r2SCAN meta-GGA gives BiMnO$_{3}$ (bismuth manganite) (#62) a mass density of 8.58 g/cm³, an energy relative to competing phases of 46 meV per atom and an E$_{coh}$ per atom of 4.47 eV per atom. In experiments on BiMnO3 (perovskite), the density is 8.43 g/cm³ (from unit-cell volume). r2SCAN meta-GGA predicts that CaB$_{2}$C$_{4}$ (#38) has a magnetization M of 0.00 μ_B/atom. r2SCAN meta-GGA gives IrLaKH$_{5}$ (#129) a mass density of 5.31 g/cm³, an energy relative to competing phases of -14 meV per atom and an E$_{coh}$ per atom of 3.55 eV per atom. r2SCAN meta-GGA predicts that CsCl-type RbI (Pm-3m) has an atomic volume of 43.5 Å^3/atom. When RbI (Fm-3m) is measured, the volume is 49.21 Å³/atom (diffraction). HSE06 hybrid DFT predicts that ReO3-type iron(III) fluoride (#221) has a calculated minimum vertical gap between the valence and conduction bands of 5.58 eV and a mass density of 3.28 g/cm³. In the lab, FeF3 (D0_12, R-3c) shows a density of 3.52 g/cm³. r2SCAN+rVV10 gives PtRb$_{2}$S$_{5}$ (#11) a magnetization M of 0.00 μ_B/atom. HSE06 hybrid DFT gives Be$_{2}$CaN$_{2}$ (#164) a calculated bandgap energy of 3.09 eV. r2SCAN meta-GGA predicts that PaAgF$_{6}$ (#84) has a magnetization M of 0.00 μ_B/atom. HSE06 hybrid DFT predicts that BeGeN$_{2}$ (#33) has a calculated minimum vertical gap between the valence and conduction bands of 5.10 eV, a mass density of 4.99 g/cm³ and an energy relative to competing phases of -150 meV per atom. In the lab, BeGeN2 (Pmc21) shows a band gap of 4.9 eV (powder, diffuse reflectance). r2SCAN meta-GGA gives ReTiPb$_{2}$O$_{6}$ (#12) a magnetization M of 0.00 μ_B/atom. HSE06 hybrid DFT gives AlNaS$_{2}$ (#33) a calculated bandgap energy of 4.87 eV. r2SCAN+rVV10 predicts that spinel manganese thiochromite has a formation energy per atom of -1.11 eV per atom. TASK gives ScCa$_{3}$BN$_{4}$ (#12) a calculated direct–fundamental bandgap difference (TASK) of 0.04 eV. r2SCAN0 gives Na$_{2}$ZrF$_{6}$ (sodium hexafluorozirconate) (#149) a calculated minimum vertical gap between the valence and conduction bands of 10.52 eV, a mass density of 3.21 g/cm³ and an energy relative to competing phases of 54 meV per atom. HSE06+D3 gives LaHBr$_{2}$ (#194) an atomic volume of 24.1 Å^3/atom. r2SCAN meta-GGA predicts that CuNi$_{3}$ (#166) has an atomic volume of 10.7 Å^3/atom. HSE06 hybrid DFT predicts that Dy2CdS4 (Fd-3m) (remark: 4f levels left out) has a calculated minimum vertical gap between the valence and conduction bands of 1.94 eV. Measurements on it find a band gap of 2.5 eV (spinel, another study gives 1.20 eV). PBEsol, quasi-harmonic to first order gives C14 zirconium dialuminide an α$_{L}$ (directional mean, 300 K, PBEsol) of 9.6 ×10⁻⁶ K⁻¹, a DFT-PBEsol average linear TEC in the range 300–1000 K of 10.4 ×10⁻⁶ K⁻¹, a GGA-PBEsol mean Grüneisen coefficient at room temperature of 1.57 and a (∂P/∂T)_V at room temperature from PBEsol of 3.37 MPa/K. r2SCAN meta-GGA predicts that BiRhGd (#186) has a bulk modulus B$_{0}$ of 92 GPa. r2SCAN meta-GGA predicts that Cr$_{2}$F$_{5}$ (chromium(II,III) fluoride) (#15) has a formation energy per atom of -2.89 eV per atom. r2SCAN+U gives VMn$_{3}$O$_{6}$ (#1) a calculated bandgap energy of 0.72 eV. r2SCAN+U predicts that kieserite-type FeSO$_{4}$·H$_{2}$O has a magnetization M of 0.00 μ_B/atom. r2SCAN meta-GGA predicts that GaBr2 (Pnna) has a r2SCAN-calculated ε$_{inf}$ of 4.01. HSE06 hybrid DFT predicts that NaYS$_{2}$ (sodium yttrium sulfide) (#166) has a calculated bandgap energy of 3.23 eV. Experiment gives NaYS2 (R-3m) a band gap of 4.01 eV (doped, band edge in photoluminescence excitation).